DFT results

PtGeSe [Pca2_1, orthorhombic]
functional: DFT (r2SCAN)
crystallographic density Dx: 10.33 g cm⁻³
energy relative to competing phases: -187 meV per atom
energy of cohesion: 4.64 eV per atom
measured: density = 10.57 g/cm³ (X-ray density)

Na2GaH5 [I41/amd]
functional: hybrid DFT (HSE06)
computed smallest direct gap: 5.24 eV

popovite (Cu5O2(AsO4)2)
functional: PBEsol+DMFT at 600 K, paramagnetic
largest unscreened (instantaneous) local moment along one axis within DMFT: 0.95 μ_B
largest screened local moment along one axis from paramagnetic DMFT: 0.89 μ_B

KCu2TaSe4 [Ama2]
functional: r2SCAN+rVV10
crystallographic density Dx: 5.43 g cm⁻³
energy relative to competing phases: -2 meV per atom
energy of cohesion: 4.36 eV per atom

barium calcium iron oxide (BaCaFe4O7) [Cc, monoclinic]
functional: r2SCAN+U
E_f: -2.11 eV per atom

hafnium titanium nitride (Hf4TiN4) [I4/m, tetragonal]
functional: DFT (r2SCAN)
remark: the magnetic order is undecided
net spin moment: 0.04 μB/atom

matlockite-type BaBrF [P4/nmm]
functional: hybrid DFT (HSE06)
computed smallest direct gap: 6.09 eV
measured: optical gap = 7.6 eV (excitation spectrum threshold)

SrCuZn(PO4)2 [P-1, triclinic]
functional: r2SCAN+U+rVV10
E_f: -2.42 eV per atom

Na2ZrTeO6 [R-3, rhombohedral]
functional: DFT (r2SCAN)
net spin moment: 0.00 μB/atom

lanthanum gold oxide (La4Au2O) [I4/mmm, tetragonal]
functional: DFT (r2SCAN)
bulk elastic modulus: 72 GPa

calcium chromium fluoride (CaCrF5) [C2/c, monoclinic], (11-2) face
functional: r2SCAN+U
surface energy per unit area: 0.57 J m⁻²

Ti3GaC [Cmcm]
functional: DFT (r2SCAN)
mean atomic volume: 14.1 Å3/atom

CsHSeO4 [P21/c]
functional: DFT (r2SCAN)
G: 8 GPa
Young's modulus E: 21 GPa

beta-zinc diphosphide
functional: DFT (r2SCAN)
G: 47 GPa
Young's modulus E: 117 GPa
measured: ZnP2 (P41212): shear modulus = 39.3 GPa (single crystal, ultrasonic velocities)

Mn-Co-Ga compound MnCo2Ga4 [R-3m, rhombohedral], (01-15) face
functional: DFT (r2SCAN)
work function Φ: 4.56 eV

scandium tungsten carbide (Sc2WC2) [C2/c, monoclinic]
functional: DFT (r2SCAN)
crystallographic density Dx: 7.07 g cm⁻³
energy relative to competing phases: -38 meV per atom
energy of cohesion: 6.82 eV per atom
N(EF): 0.39 per eV per atom